First-principles data

[GGA-PBEsol] spinel Y2CdS4, at 1 GPa (remark: doubtful): average ε_∞ = 6.491, directionally averaged long-wavelength refractive index = 2.548
[GGA-PBE] Sb4SSe2Te3, 2D form (remark: doubtful): valence band maximum below the vacuum level = 5.21 eV
[GGA-PBEsol] spinel silicon nitride: lowest q = 0 optical phonon frequency ν_opt (minus sign if imaginary) = 309.4 cm-1, average ε_∞ = 5.302, directionally averaged long-wavelength refractive index = 2.303, linear birefringence (e-ray index minus o-ray index) = 0.000 [lab value: Si3N4 (amorphous): refractive index 2.02 (at 633 nm); Si3N4 (phase not stated): electronic permittivity 4]
[GGA-PBE] HfMoN2 in No. 44: cell volume per atom = 11.0 Å^3/atom
[GGA-PBE] B1 mercury telluride (remark: doubtful: it includes the strain energy of another functional's geometry): energy relative to wurtzite = 143.2 meV per atom
[MACE-MPA-0 (machine-learned potential)] HoAgTe2 in I41/amd (remark: without LO-TO splitting): ω_max(Γ) = 129 cm-1
[PBE+D3] Rb4Si2GeCS2 in No. 8, +0.8% uniaxial strain along [100]: effective mass of electrons = 0.26 m_0
[PET-OMat-S (machine-learned potential)] GeSi9 in No. 8: bulk modulus B_0 = 84 GPa
[DFT-LDA] PbGa2O4 in No. 9, +0.75% biaxial strain in the (001) plane (remark: doubtful): effective mass of electrons = 0.89 m_0
[LAK] Ag2MnV3O8 in No. 160 (remark: not the ground state; doubtful: it includes the strain energy of another functional's geometry): formation energy from the elements = -2.05 eV/atom
[GGA-PBEsol] Ga6N5P in Cm, +3% uniaxial strain along [010]: longest P bond length in the first coordination shell = 2.267 Å, average transverse strain = -0.733 %
[PET-OMat-S (machine-learned potential)] Pd2GeSi in No. 123: cell volume per atom = 15.4 Å^3/atom
[Stillinger-Weber (force field)] Cd3SSeTe in No. 156, -3% biaxial strain in the (11-20) plane: energy relative to the unstrained structure = 16.57 meV per atom, average in-plane stress (σ_xx + σ_yy)/2 (tensile > 0) = -3.166 GPa
[SevenNet-l3i5 (machine-learned potential)] Pb3Hf2NbO9 in No. 123 (remark: without LO-TO splitting): ω_max(Γ) = 638 cm-1
[MACE-MPA-0 (machine-learned potential)] Pd6GeSi2 in No. 189, +1% biaxial strain in the (0001) plane: energy relative to the unstrained structure = 0.906 meV per atom, average in-plane stress (σ_xx + σ_yy)/2 (tensile > 0) = 0.938 GPa
[GGA-PBEsol] orthorhombic Ag3Sn, +4.5% biaxial strain in the (010) plane: longest Sn bond length in the first coordination shell = 3.085 Å, strain perpendicular to the (010) plane = -3.593 %
[PBE+D3(BJ)] CuBiBr2I2 in P2/m, at 1.5 GPa (remark: doubtful): effective mass of electrons = 0.45 m_0
[GGA-PBEsol] calcite-type zinc carbonate, at 20 GPa: volumetric change = -11.31 %
[GGA-PBE] Ag2TaNbO6 in No. 146, +3.6% biaxial strain in the (0001) plane (remark: doubtful): m_h* (harmonic average over directions) = 3.096 m_0
[PET-OMat-S (machine-learned potential)] RbNaO in P4/nmm, at 6 GPa: cell volume per atom = 19.1 Å^3/atom
[GGA-PBE] BaCo2Si2 in No. 14: cell volume per atom = 18.4 Å^3/atom
[r2SCAN meta-GGA] Ta in Im-3m, at 2 GPa: cell volume per atom = 18.0 Å^3/atom [lab value: Ta (Im-3m) at ambient pressure: volume 18.01 Å³/atom (diffraction)]
[PET-OMat-S (machine-learned potential)] NiAs (nickel arsenide) in No. 36: energy difference ΔE with respect to the P63/mmc phase = 0.00 meV per atom
[DFT-LDA] ReFe3Ge8 in No. 21: volumetric mass density = 9.245 g/cm³, avg. NN distance r_NN = 2.489 Å, cell parameter a = 4.952 Å, cell length b = 8.236 Å, unit cell dimension c = 8.233 Å, average Re-site bond length (10 nearest neighbors) = 2.547 Å
[PBE+D3(BJ)] In6SbAs5 in No. 156: calculated band-gap energy = 0.00 eV
[DFT-LDA] Cd4Pb2S3Se3 in No. 156: formation energy from the elements = -0.47 eV/atom
[GGA-PBEsol] NaLiNb2O6 in No. 146, at 4 GPa (remark: doubtful): longest Li bond length in the first coordination shell = 2.196 Å
[GGA-PBE] Bi2Ga2Al2S9 in No. 55: m_h* (harmonic average over directions) = 1.940 m_0
[DFT-LDA] SnSTe, 2D form, +1% biaxial strain in its plane: electronic DOS in a window of about ±0.2 eV centered on the Fermi energy = 0.257 states/eV per atom
[PBE+rVV10L] 1T-hafnium diselenide, +3% biaxial strain in the (0001) plane: cell volume per atom = 26.6 Å^3/atom
[GGA-PBE] Lu5Fe2B7 in No. 65: formation energy from the elements = -0.13 eV/atom
[PET-OMat-S (machine-learned potential)] Li2TaNbO6 in No. 38, -0.75% biaxial strain in the (100) plane: energy relative to the unstrained structure = 0.551 meV per atom, average in-plane stress (σ_xx + σ_yy)/2 (tensile > 0) = -0.838 GPa